DFT results

1. Cs4RuO4 in C2/m: MACE-MPA-0 (machine-learned potential) volume 25.7 Å³/atom
2. W2RuNi2Si4 in P3m1: SevenNet-0 (machine-learned potential) (remark: doubtful: it relaxed to a cell whose proportions differ from the given one's by over 8%) volume 14.8 Å³/atom
3. Hf3TiS4 in Fmm2: DFT-PBEsol volume 16.1 Å³/atom
4. CsZnBr3 in C2/m: DFT-HSE06 volume 38.6 Å³/atom
5. wolframite-type MgMoO4 in P2/c: DFT-PBEsol volume 10.8 Å³/atom; vs measured: MgMoO4 (C2/m): volume 13.23 Å³/atom (293 K, diffraction)
6. Cu2ZnSiS2Te2 in Fmm2: N12 volume 21.6 Å³/atom
7. HfNb2MoO6 in R3: DFT-r2SCAN volume 11.7 Å³/atom
8. PtSi2 in Pnnm: HISS volume 15.6 Å³/atom